{"compound": "In5P4Sb", "space_group": "Cm", "method": "N12", "computed band gap [eV]": 0.22}
{"compound": "Y2Mn2CoRuGe4", "space_group": "C222", "method": "DFT-HSE06", "computed band gap [eV]": 0.00}
{"compound": "Mn2Co3Al", "space_group": "Cmmm", "system": "+1.5% biaxial strain in the (100) plane", "method": "DFT-HSE06", "computed band gap [eV]": 0.00}
{"compound": "CuAl2-type Ta2Ni", "system": "+2% biaxial strain in (100), no Poisson relaxation", "measured": "unstrained Ta2Ni (C16, I4/mcm): band gap = 0 eV (a metal, no gap)", "method": "DFT-HSE06", "computed band gap [eV]": 0.00}
{"compound": "Na2AgBi", "space_group": "Cmcm", "method": "DFT-HSE06", "computed band gap [eV]": 0.78}
{"compound": "Zn3S2Se", "space_group": "P3m1", "system": "+3% biaxial strain in the (0001) plane", "method": "GW (G₀W₀@PBE)", "computed band gap [eV]": 2.57}
{"compound": "ReNCl4", "space_group": "I4", "system": "at 4 GPa", "method": "HISS", "computed band gap [eV]": 2.08}
{"compound": "CaMgVI6", "space_group": "P312", "method": "HSE06+D3", "computed band gap [eV]": 3.97}
{"compound": "CdZn2Se3", "space_group": "Imm2", "method": "HISS", "computed band gap [eV]": 2.39}
{"compound": "Lu3Se2SF3", "space_group": "R32", "method": "DSH+SOC", "computed band gap [eV]": 2.96}
{"compound": "CsKRb2Mg4P4", "space_group": "I4mm", "method": "DFT (LDA)", "computed band gap [eV]": 1.32}
{"compound": "rhombohedral perovskite KNbO3", "method": "DD-PBE0", "computed band gap [eV]": 3.86}
{"compound": "Ruddlesden-Popper Ba2SnO4", "space_group": "I4/mmm", "system": "+4.5% shear strain between [001] and [100]", "method": "DFT-r2SCAN", "computed band gap [eV]": 3.45}
{"compound": "Fe8Co2InSn", "space_group": "I4/mmm", "method": "HSEsol", "computed band gap [eV]": 0.00}
{"compound": "In3BN2P2", "space_group": "P-4m2", "method": "TASK", "computed band gap [eV]": 0.00}
{"compound": "Mg6NPSb2", "space_group": "Fm-3m", "method": "DFT-HSE06", "computed band gap [eV]": 1.23}
{"compound": "Cd6ZnSe7", "space_group": "R3m", "method": "B3LYP+SOC", "computed band gap [eV]": 1.58}
{"compound": "Ga2AlP2As", "space_group": "Imm2", "method": "DFT-HSE06", "computed band gap [eV]": 2.19}
{"compound": "LaIn2BiTe4", "space_group": "P2/m", "method": "DFT-HSE06", "computed band gap [eV]": 0.00}
{"compound": "Ga3AlN2P2", "space_group": "P3m1", "system": "on the lattice of Ga3AlN2As2", "method": "DFT (LDA)", "computed band gap [eV]": 0.00}
{"compound": "trirutile ZnTa2O6", "measured": "ZnTa2O6 (Pbcn): band gap = 4.36 eV", "method": "DD-r2SCANH", "computed band gap [eV]": 5.05}
{"compound": "MgAsPN4", "space_group": "Cc", "method": "DFT-r2SCAN", "computed band gap [eV]": 3.19}
{"compound": "InAl3P2Sb2", "space_group": "Cm", "system": "+2% biaxial strain in (001), no Poisson relaxation", "method": "vdW-DF3-opt2", "computed band gap [eV]": 0.88}
{"compound": "wurtzite ZnTe", "system": "+2.4% [11-20]/[0001] shear strain", "measured": "ZnTe (P63mc): band gap = 2.3 eV (nanostructure, micro-photoluminescence of single nanowires at room temperature)", "method": "DSH", "computed band gap [eV]": 2.51}
{"compound": "Hf3GeO8", "space_group": "P-43m", "method": "DFT-HSE06", "computed band gap [eV]": 6.10}
{"compound": "LaPt4Zn", "space_group": "F-43m", "method": "DFT-r2SCAN", "computed band gap [eV]": 0.00}
{"compound": "FeP", "space_group": "Cmcm", "method": "r2SCAN+SOC", "computed band gap [eV]": 0.00}
{"compound": "Rb2Li2SrP2", "space_group": "R-3m", "method": "DFT-HSE06", "computed band gap [eV]": 0.00}
{"compound": "NO2", "space_group": "P-1", "system": "2 GPa", "method": "HSE06+D3", "computed band gap [eV]": 4.07}
{"compound": "TiRhZn", "space_group": "C2/c", "method": "DFT-HSE06", "computed band gap [eV]": 0.00}
{"compound": "LaMgAg", "space_group": "I4/mmm", "method": "DFT-HSE06", "computed band gap [eV]": 0.00}
{"compound": "Zr4CN3", "space_group": "I4/mmm", "method": "DFT-PBEsol", "computed band gap [eV]": 0.00}